DFT results

1. mercury telluride in F-43m, cubic: DFT-HSE06 (remark: without LO-TO splitting) top zone-centre optical mode 104 cm-1 [lab value: HgTe (zinc blende, F-43m): highest zone-centre phonon = 116 cm⁻¹ (film, 1.5 K, resonant Raman scattering)]
2. NiAu2In in P4/mmm: r²SCAN+rVV10 mean atomic volume 16.3 Å^3/atom
3. TiNbTa2N4 in Pmm2, orthorhombic: HSEsol mean atomic volume 10.2 Å^3/atom
4. Sc3LuS4F4 in I4mm, tetragonal: DFT-PBEsol bulk elastic modulus 126 GPa